Computed values

Compound  Space group  System  expt.  Theory  Remark  Result
AgCu2AsSeS3  Cm  -  -  r²SCAN  -  median optical transition energy 2.593 eV
WTiO5  Amm2  -2% biaxial strain in the (010) plane  -  GGA-PBEsol  -  mean atomic volume 12.6 Å3/atom
AgPtO2  P2/m  -  -  r²SCAN  -  polycrystalline shear modulus in the Voigt-Reuss-Hill approximation 36.11 GPa; E_VRH 99.80 GPa; Poisson's ratio from the Hill-averaged bulk and shear moduli 0.382; polycrystalline longitudinal sound velocity 4.308 km s⁻¹; aggregate shear-wave velocity VS 1.882 km s⁻¹
Ge3SSe3Te2  P3m1  -  -  r2SCAN+D3(BJ)  -  formation energy -0.08 eV atom⁻¹
ScLiK2Br6  I4/m  +1.5% biaxial strain in the (001) plane  -  PET-OMat-S (machine-learned potential)  -  energy difference ΔE with respect to the unstrained lattice 0.893 meV per atom; direction-averaged in-plane stress σip (positive for tension) 0.304 GPa
Ti2FeSi2  Immm  -  -  SevenNet-0 (machine-learned potential)  -  mean atomic volume 14.1 Å3/atom
chalcopyrite SnZnAs2  I-42d  +1.5% biaxial strain in the (001) plane  unstrained SnZnAs2 (I-42d): band gap 0.59 eV (single crystal)  r²SCAN  -  calculated lowest direct bandgap 0.160 eV
PbSc4AsTe2  P2/m  -  -  HSE  -  formation energy -1.20 eV atom⁻¹
C2N2Se  Cmce  at 8 GPa  -  HISS  -  calculated lowest direct bandgap 4.355 eV
CuAl3W10Ti2  Fmm2  -  -  r2SCAN+D3(BJ)-ATM  -  mean atomic volume 15.2 Å3/atom
Ni7GeAs2  I4/mmm  -  -  MACE-MPA-0 (machine-learned potential)  -  polycrystalline shear modulus in the Voigt-Reuss-Hill approximation 51.10 GPa; E_VRH 139.2 GPa; second-order elastic constant C11 225.3 GPa; second-order elastic constant C12 121.8 GPa; second-order elastic constant C13 157.1 GPa; second-order elastic constant C33 193.8 GPa
Cu4NdLa2Mg4  Immm  -  -  MACE-MPA-0 (machine-learned potential)  doubtful: it relaxed to a cell whose proportions differ from the given one's by over 8%  polycrystalline shear modulus in the Voigt-Reuss-Hill approximation 12.14 GPa; E_VRH 33.47 GPa; Poisson's ratio from the Hill-averaged bulk and shear moduli 0.379; polycrystalline longitudinal sound velocity 3.474 km s⁻¹; aggregate shear-wave velocity VS 1.533 km s⁻¹; Debye temperature from elastic constants 182.2 K
WRu8  I4/mmm  -  -  GFN1-xTB (tight binding)  -  polycrystalline shear modulus in the Voigt-Reuss-Hill approximation 143.1 GPa; E_VRH 352.6 GPa; second-order elastic constant C11 450.1 GPa; second-order elastic constant C12 59.08 GPa; second-order elastic constant C13 152.8 GPa; second-order elastic constant C33 345.0 GPa
Zr4Co3NiSi4  Pm  +0.75% shear strain between [010] and [001]  -  r²SCAN  -  ⟨dNN⟩ 2.453 Å; distance from nickel to the closest atom in its first coordination shell 2.332 Å; longest Ni bond length in the first coordination shell 2.533 Å
V2CoIrSi2  P-4m2  +2% uniaxial strain along [110]  -  HSE  -  mean atomic volume 14.2 Å3/atom
NiCo2W  P4/mmm  -  -  BEEF-vdW  -  calculated VBM–CBM gap 0.00 eV
Sn2CdS3  I4/mmm  -  -  HSE  -  mean density of states in a window of roughly ±0.2 eV centred on EF 0.023 states/eV per atom
blue gold (In2Au)  -  +3.6% shear strain between [001] and [110]  -  r²SCAN  -  shear stress σs 0.759 GPa
Mo6RuNb  P4/mmm  -  -  r²SCAN  doubtful: two programs disagree under PBEsol  imaginary refractive index (589 nm) 4.406; imaginary refractive index (193 nm) 3.300
LuVO3  Pnma  at 10 GPa  -  HSE  doubtful  calculated VBM–CBM gap 2.26 eV
VMoW2Te8  P3m1  +0.75% biaxial strain in the (0001) plane  -  MS0  -  highest spin moment of any atom 1.169 μ_B
PdZr2Si2  Immm  at 1.5 GPa  -  r²SCAN  -  mean density of states in a window of roughly ±0.2 eV centred on EF 0.564 states/eV per atom
LaF3  P63/mmc  -2% uniaxial strain along [0001]  unstrained LaF3 (P-3c1): optical gap 10.1 eV (295 K, synchrotron VUV absorption edge)  GW (G0W0@PBEsol)  -  calculated lowest direct bandgap 10.75 eV; median optical transition energy 16.26 eV
MoHfSi2C4  P3m1  on the lattice of TiMoSi2C4  -  r2SCAN+SOC  -  calculated VBM–CBM gap 0.00 eV
CrNb2B6  P6/mmm  on the lattice of V2CrB6  -  rSCAN  -  mean density of states in a window of roughly ±0.2 eV centred on EF 0.259 states/eV per atom; spin polarization near the Fermi level 21.41 %; highest spin moment of any atom 1.982 μ_B
LaCuAl  P-6m2  -  -  GGA-PBEsol  -  mean atomic volume 21.8 Å3/atom
L12 Pd3V  -  +4.5% uniaxial strain along [001], other dimensions held  -  WC  -  net spin moment 0.33 μ_B/atom
C7H10NO5P  P-1  at 2 GPa  -  rVV10  -  calculated lowest direct bandgap 3.307 eV
Mo2S2SeTe  -  atomically thin sheet  -  G0W0+BSE  -  binding energy of the first direct exciton 0.479 eV; lowest bright exciton energy 1.665 eV
MgSi2O5  Cmcm  -  -  GGA-PBEsol  -  electron effective mass 0.46 m_0
Fe2UGe2  I4/mmm  +2% uniaxial strain along [001]  -  PBEsol+SOC  -  net spin moment 0.16 μ_B/atom
Al2MoV3C2  P3m1  -  -  PET-OMat-S (machine-learned potential)  without LO-TO splitting  highest Γ-point phonon frequency 673 1/cm